Compound & Space group & Functional & Formation energy [eV atom⁻¹] & measured \\
\hline
Ca3Ag2Al4 & #12 & r2SCAN meta-GGA & -0.32 & - \\
Ni2TiSn & #63 & r2SCAN meta-GGA & -0.37 & Ni2TiSn (Fm-3m): formation enthalpy -187 kJ/mol (298 K, direct reaction calorimetry) \\
SrAu4Zn2 & #139 & r2SCAN meta-GGA & -0.47 & - \\
Na6MoN4 & #186 & r2SCAN meta-GGA & -0.41 & - \\
NaTlPuCl6 & #163 & r2SCAN+rVV10 & -1.94 & - \\
Cs2AgAt5 & #69 & r2SCAN+rVV10 & -0.82 & - \\
Sc8IrAl2 & Immm & r2SCAN meta-GGA & -0.41 & - \\
SrFeRhO6 & #149 & r2SCAN+U & -1.50 & - \\